DFT results

At the r2SCAN+U level, NaBaPuCl₆ (P3̄1c) shows a net moment of 0.6 μB per atom.
According to r²SCAN, Sr₃(AsO₄)₂ (R3̄m) has a r2SCAN gap without the coupling of 5.03 eV.
At the r²SCAN level, WIr2Pt (Ama2) shows a bulk modulus of 352 GPa.
According to r²SCAN, PdCuAl₂ (Fm3̄m) has a reflectance (450 nm) of 56 %, a reflectance (550 nm) of 57 %, a reflectance (633 nm) of 54 % and a reflectance (650 nm) of 53 %.
At the r²SCAN level, Cu2ZrSeS2 (C2/m) shows a mean Bader basin volume (Cu) of 13.6 Å³, a mean Bader basin volume (Zr) of 13.0 Å³, a mean Bader basin volume (Se) of 26.4 Å³ and a mean Bader basin volume (S) of 27.2 Å³.
At the r²SCAN level, SrCu2Se2 (Fddd) shows a calculated band gap of 0.8 eV.
According to r²SCAN, Y2Pt2In3 (C2/m) has a width of hyperbolic range of 0.00 eV and a mean interband ε2 from 800 to 2500 nm of 37.
According to r2SCAN+U+rVV10, TlNiFe₂Cl₈ (Cm) has a hole mass (along b) of 4.6 m_e.
According to r²SCAN, BaZrO₃ (Imma) has an elastic constant (C44) of 91.0 GPa, an elastic constant (C55) of 101 GPa and an elastic constant (C66) of 89.0 GPa.
At the r²SCAN level, the Mössbauer hyperfine parameters of 99Ru in V₅NiRu₆ (Immm) shows a mean isomer shift against Ru metal of 0.04 mm/s.
At the r2SCAN+rVV10 level, SrHgPaBr6 (P-31c) shows a sizes of spin moments (with spin-orbit coupling, Pa) of 0.90 μB and a net spin moment (with spin-orbit coupling) of 0.94 μB per formula unit.
According to r²SCAN, TaCoNiRu (Pmmm) (remark: metallic, and in good metals electrons carry most of the heat) has a bulk over shear modulus of 2.02, a longitudinal sound speed of 5.56 km/s, a transverse sound speed of 3.03 km/s, a mean sound speed of 3.38 km/s, a Debye temperature of 429 K and a minimum lattice thermal conductivity of 1.2 W/(m K).
According to r2SCAN shifted to the HSE06 gap, CsNaAgF₆ (C2) has a refractive index at long wavelengths of 1.63, an electronic permittivity of 2.64, a refractive index at 589 nm of 1.73, a birefringence at long wavelengths of 0.051, a birefringence at 589 nm of 0.112 and an onset of direct absorption at 1 per μm of 2.24 eV.
According to r2SCAN shifted to the HSE06 gap, cryolite-type Na₃CuF₆ has a refractive index at long wavelengths of 1.50, an electronic permittivity of 2.25, a refractive index at 589 nm of 1.53, a birefringence at long wavelengths of 0.006, a birefringence at 589 nm of 0.007 and a Abbe number of 22.
According to r2SCAN+rVV10, Y₆Sb₂PTe₃ (C2/m) has a field gradient Vzz (Sb) of 1.85 ×10²¹ V/m², a field gradient's asymmetry (Sb) of 0.92, a quadrupole coupling size (Sb) of 24.3 MHz, a highest NQR line (Sb) of 6.51 MHz, a field gradient Vzz (P) of -1.20 ×10²¹ V/m² and a field gradient's asymmetry (P) of 0.02.
According to r2SCAN+rVV10, C₁₀H₁₀Br₄MnN₂ (C2/c) has a quadrupole coupling size (Mn) of 7.96 MHz and a highest NQR line (Mn) of 2.33 MHz.
According to r²SCAN, GaSn₄ (C2/m) has a mean Bader basin volume (Ga) of 20.6 Å³ and a mean Bader basin volume (Sn) of 27.3 Å³.
At the r2SCAN+rVV10 level, SnGe3Br8 (R-3m) shows a distance to the next valence band of 0.32 eV.
At the r2SCAN+rVV10 level, CeGdH2Br4 (P-6m2) shows a site moments (Ce) of -0.92 μB and a site moments (Gd) of 6.87 μB.
According to r²SCAN, CaTi₂Rh₃ (P4/mmm) has a wavelength (dip in reflectance) of 560 nm and a reflectance (dip in reflectance) of 44 %.
At the r²SCAN level, Sr₂AgSn₆ (Amm2) shows a reflectance (450 nm) of 55 %, a reflectance (550 nm) of 61 %, a reflectance (633 nm) of 66 % and a reflectance (650 nm) of 66 %.
At the r2SCAN+U level, NbV₂O₇ (Pa3̄) shows a shear modulus of 33.7 GPa, a Young's modulus of 89.3 GPa, a Poisson ratio of 0.33, a density of 3.04 g/cm³, a hydrostatic bulk modulus of 85.6 GPa and a universal anisotropy index of 0.36.
According to r2SCAN+U, Co₃B₇O₁₃I (R3c) has a volume of 9 Å³ per atom. When Co3B7O13I (F-43c) is measured, the volume is 9.25 Å³/atom (diffraction).
According to r2SCAN+U, huntite-type GdFe₃(BO₃)₄ has an electron mass (in the ab plane) of 31 m_e and an electron mass (along c) of 36 m_e.
According to r2SCAN+rVV10, Cs2Yb2SbP (P4mm) has an interband ε2 (3 eV) of 6.8 and an interband ε2 (5 eV) of 5.5.
At the r2SCAN+rVV10 level, C4H20B20Te4 (P-1) shows a nearest neighbours (H–B) of 1.18 Å, a nearest neighbours (C–C) of 1.69 Å and a nearest neighbours (C–Te) of 2.17 Å.
According to r2SCAN+rVV10, LiAg2CeCl8 (P2/m) has a site moments (Ag) of 0.21 μB.
According to r²SCAN, Pd₆Cu₅Ga (Cmmm) has a colour CIELAB (L*) of 82, a colour CIELAB (a*) of 1, a colour CIELAB (b*) of 6 and a colour CIELAB (C*) of 6.
At the r²SCAN level, ZrTiRu (P4/nmm) shows an electrons outside the atoms per formula unit of 0.08.
At the r2SCAN+U level, RbInUBr₆ (P3̄1c) shows a magnetisation of 0.061 T.
At the r2SCAN+rVV10 level, ZnN₄H₈Te (P2₁) shows a distance to the next valence band of 0.00 eV.
According to HSE, MnNbCl₆ (C2/c) has a calculated band gap of 1.6 eV.